G0W0 with the Bethe-Salpeter equation (from r²SCAN) predicts that lithium hexatitanate (space group C2/m) has a computed optical energy gap from BSE on top of G0W0 of 4.05 eV, a lowest zero-momentum exciton energy E_X (G0W0/BSE) of 4.05 eV and a computed excitonic binding energy entering the optical bandgap of 0.90 eV. As measured, it has a band gap of 3.52 eV (powder). G0W0 with the Bethe-Salpeter equation (from r²SCAN) gives K₂BaBr₄ (space group I4̄2d) a computed optical energy gap from BSE on top of G0W0 of 6.37 eV, a lowest zero-momentum exciton energy E_X (G0W0/BSE) of 6.40 eV and a computed excitonic binding energy entering the optical bandgap of 0.78 eV. G0W0 with the Wannier-Mott model (from r²SCAN) gives Mg₂Ga₂O₅ (space group C2/m) (remark: with the binding by the Wannier-Mott model) a computed optical energy gap from BSE on top of G0W0 of 4.86 eV. G0W0 with the Bethe-Salpeter equation (from r²SCAN) gives KP₂N₃F₂ (space group P31m) (remark: estimated for the indirect exciton, with the direct one at 7.06 eV) a computed optical energy gap from BSE on top of G0W0 of 6.47 eV. G0W0 with the Bethe-Salpeter equation (from r²SCAN) gives rhombohedral BaTiO3 (space group R3m) (remark: estimated for the indirect exciton, with the direct one at 4.22 eV) a computed optical energy gap from BSE on top of G0W0 of 3.82 eV. Experimentally, BaTiO3 (P4mm) has a band gap of 3.23 eV. G0W0 with the Bethe-Salpeter equation (from r²SCAN) predicts that strontium germanate (space group P1̄) (remark: estimated for the indirect exciton, with the direct one at 5.88 eV) has a computed optical energy gap from BSE on top of G0W0 of 5.75 eV. Experimentally, SrGeO3 (cubic perovskite, Pm-3m) has a band gap of 2.7 eV. G0W0 with the Bethe-Salpeter equation (from r²SCAN) gives GeF3 (space group P21) a computed optical energy gap from BSE on top of G0W0 of 6.78 eV, a lowest zero-momentum exciton energy E_X (G0W0/BSE) of 6.78 eV and a computed excitonic binding energy entering the optical bandgap of 1.11 eV. G0W0 with the Bethe-Salpeter equation (from r²SCAN) gives cesium tungstate (space group Pnma) a computed optical energy gap from BSE on top of G0W0 of 5.76 eV, a lowest zero-momentum exciton energy E_X (G0W0/BSE) of 5.76 eV and a computed excitonic binding energy entering the optical bandgap of 1.84 eV. G0W0 with the Bethe-Salpeter equation (from r²SCAN) predicts that LiBa₂AgO₄ (space group I4/mmm) (remark: estimated for the indirect exciton, with the direct one at 1.70 eV) has a computed optical energy gap from BSE on top of G0W0 of 1.57 eV. G0W0 with the Bethe-Salpeter equation (from r²SCAN) gives Ba2NiH6 (space group C2/m) a computed optical energy gap from BSE on top of G0W0 of 2.24 eV, a lowest zero-momentum exciton energy E_X (G0W0/BSE) of 2.30 eV and a computed excitonic binding energy entering the optical bandgap of 0.74 eV. G0W0 with the Bethe-Salpeter equation (from r²SCAN) predicts that Na₂TaSbO₆ (space group P2₁/m) has a computed optical energy gap from BSE on top of G0W0 of 4.53 eV, a lowest zero-momentum exciton energy E_X (G0W0/BSE) of 4.57 eV and a computed excitonic binding energy entering the optical bandgap of 0.40 eV. G0W0 with the Bethe-Salpeter equation (from r²SCAN) predicts that CdZnSi₂O₆ (space group C2/c) has a computed optical energy gap from BSE on top of G0W0 of 5.16 eV, a lowest zero-momentum exciton energy E_X (G0W0/BSE) of 5.16 eV and a computed excitonic binding energy entering the optical bandgap of 0.48 eV. G0W0 with the Bethe-Salpeter equation (from r²SCAN) predicts that NaPdPCl₆ (space group P1̄) has a computed optical energy gap from BSE on top of G0W0 of 2.18 eV, a lowest zero-momentum exciton energy E_X (G0W0/BSE) of 2.20 eV and a binding energy E_b of the lowest singlet exciton (G₀W₀ bands) of 2.00 eV. G0W0 with the Wannier-Mott model (from r²SCAN) predicts that LiAlC (space group F4̄3m) (remark: estimated for the indirect exciton, with the direct one at 4.52 eV, and with the binding by the Wannier-Mott model) has a computed optical energy gap from BSE on top of G0W0 of 1.80 eV. G0W0 with the Bethe-Salpeter equation (from r²SCAN) gives ScTaO3F2 (space group Pba2) (remark: estimated for the indirect exciton, with the direct one at 4.63 eV) a computed optical energy gap from BSE on top of G0W0 of 3.86 eV. G0W0 with the Bethe-Salpeter equation (from r²SCAN) gives NaSrLaBr₆ (space group P3) a computed optical energy gap from BSE on top of G0W0 of 5.87 eV, a lowest zero-momentum exciton energy E_X (G0W0/BSE) of 5.94 eV and a computed excitonic binding energy entering the optical bandgap of 0.83 eV.